1. ordered Zr<sub>0.25</sub>Ti<sub>0.75</sub>N (Cmmm, #65): PBEsol theoretical electronic band gap 0.00 eV
2. YIn<sub>2</sub>Sn (P4/mmm, #123): r2SCAN+rVV10 theoretical electronic band gap 0.00 eV
3. arsenopyrite FeAsS: HSE06 theoretical electronic band gap 1.31 eV; vs lab value: band gap = 0.78 eV
4. Li<sub>2</sub>AgPS<sub>4</sub> (Pmn2<sub>1</sub>, #31): HSE06 theoretical electronic band gap 3.66 eV
5. TlAs (F-43m, #216): HSE06 theoretical electronic band gap 0.00 eV
6. LiAlSi (F-43m, #216): HSE06 theoretical electronic band gap 0.47 eV
7. CuAu-ordered GaSb<sub>0.5</sub>As<sub>0.5</sub>: HSEsol theoretical electronic band gap 0.64 eV; vs lab value: GaSb0.5As0.5 (alloy, F-43m): band gap = 0.81 eV
8. ordered ZnTe<sub>0.5</sub>S<sub>0.5</sub> (P-4m2, #115): DD-r2SCANH with spin-orbit coupling theoretical electronic band gap 2.03 eV; vs lab value: ZnTe0.5S0.5 (alloy): band gap = 2.36 eV
9. ordered Mg<sub>0.8</sub>Cd<sub>0.2</sub>Te (I-4, #82): HSE06 theoretical electronic band gap 2.95 eV
10. ScSb (P6<sub>3</sub>/mmc, #194): HSE06 theoretical electronic band gap 0.00 eV
11. SrUO<sub>4</sub> (R-3m, #166): HSE06 theoretical electronic band gap 3.64 eV
12. Ba<sub>3</sub>Ge<sub>2</sub>As<sub>4</sub> (P2<sub>1</sub>/c, #14): DD-r2SCANH with spin-orbit coupling theoretical electronic band gap 1.39 eV
13. Zn<sub>3</sub>Ti<sub>2</sub>O<sub>7</sub> (Cmc2<sub>1</sub>, #36): an optimally tuned hybrid with spin-orbit coupling theoretical electronic band gap 4.44 eV
14. ordered Cd<sub>0.75</sub>Zn<sub>0.25</sub>S (P-43m, #215): HSE06 theoretical electronic band gap 2.33 eV
15. Na<sub>2</sub>PdC<sub>2</sub> (P-3m1, #164): HSE06 theoretical electronic band gap 1.50 eV; vs lab value: smallest direct gap = 2.09 eV (powder, diffuse reflectance)
16. BiAuO<sub>2</sub> (C2/c, #15): HSE06 theoretical electronic band gap 2.28 eV